First-principles data

We ran PET-OMat-S+D3(BJ) (machine-learned potential) on Sr3AsBi (Pm-3m) and found that its enthalpy of formation is -0.84 eV per atom.

When trigonal Ge₂Ga₂Se₅ (P3̄m1, no. 164) is calculated with MACE-MPA-0 (machine-learned potential) (remark: doubtful: it includes the strain energy of another functional's geometry), the enthalpy of formation is -0.35 eV per atom.

When orthorhombic LaLuAl₂O₆ (lanthanum lutetium aluminum oxide) (Pmma, no. 51) (biaxially strained by -3.6% in the (010) plane) is calculated with DFT-PBE, the unit-cell parameter a is 7.251 Å, the unit cell dimension b is 5.423 Å, the lattice parameter c is 5.139 Å, the ρ_calc is 7.623 g/cc, the mean nearest-neighbor separation is 1.943 Å and the minimum first-shell distance around Lu is 2.181 Å.

When cubic lanthanum disilicide (LaSi₂) (P4₁32, no. 213) is calculated with WC, the enthalpy of formation is -0.50 eV per atom. Measurements on LaSi2 (I41/amd) find a formation enthalpy of -183 kJ/mol (298 K).

We ran DFT-PBE on Sc2InN3 (I4/mmm) and found that its bulk modulus K is 183 GPa.

We ran r2SCAN+D3(BJ) on hexagonal TaTiS₂Te₂ (P6̄m2, no. 187) and found that its volume is 22.8 Å^3/atom.

When monoclinic CrFeB₈ (chromium iron boride) (P2/m, no. 10) (uniaxial strain ε = +3% along [100]) is calculated with MACE-MPA-0 (machine-learned potential), the E_strained − E_unstrained is 8.750 meV/atom and the uniaxial tensile stress (negative in compression) is 12.52 GPa.

When trigonal MgCu₃O₄ (magnesium copper oxide) (P3m1, no. 156) is calculated with WC, the electronic density of states near the Fermi level (within about 0.2 eV) is 0.929 states/eV per atom.

We ran DFT-PBEsol on Al3As2Sb (I-4m2) (remark: doubtful) and found that its effective mass of electrons is 0.33 mₑ.

We ran PET-MAD-S 1.6 (machine-learned potential) on Cs4SeS4 (P-43m) (+4.5% biaxial strain in the (111) plane) and found that its volume is 39.7 Å^3/atom.

When cubic tungsten (W) (Fm3̄m, no. 225) is calculated with rev-vdW-DF2, the volume is 16.1 Å^3/atom. Experimentally, W (Im-3m) has a volume of 15.85 Å³/atom (298 K, diffraction).

When orthorhombic TiMoSi₄ (titanium molybdenum silicide) (Amm2, no. 38) (biaxially strained by +2.4% in the (100) plane) is calculated with DFT-PBEsol, the electronic density of states near the Fermi level (within about 0.2 eV) is 0.603 states/eV per atom, the E_strained − E_unstrained is 8.432 meV/atom and the average in-plane stress (σ_xx + σ_yy)/2 (tensile > 0) is 4.373 GPa.

We ran DFT-PBEsol on monoclinic intermetallic PtCu (C2/m, no. 12) (ordered, space group R3̄m) and found that its unit-cell parameter a is 4.672 Å, its unit cell dimension b is 2.697 Å, its lattice parameter c is 4.531 Å, its ρ_calc is 16.02 g/cc and its mean nearest-neighbor separation is 2.636 Å. Measurements on PtCu (rhombohedral mineral, R-3m) find a density of 15.63 g/cm³ (calculated from X-ray cell).

We ran DFT (r2SCAN) on monoclinic YSc₂N₃ (yttrium scandium nitride) (C2/m, no. 12) and found that its volume is 12.5 Å^3/atom.

When delafossite copper tantalum nitride (biaxially strained by +2.4% in the (0001) plane) is calculated with DFT (r2SCAN), the calculated electronic band gap is 0.84 eV. Experimentally, unstrained CuTaN2 (delafossite, R-3m) has a band gap of 1.5 eV (powder, diffuse reflectance).

We ran PBE0@PBE on rhombohedral CdZn₃SSe₃ (R3m, no. 160) (uniaxial strain ε = -1% along [11̄00]) and found that its calculated electronic band gap is 2.79 eV.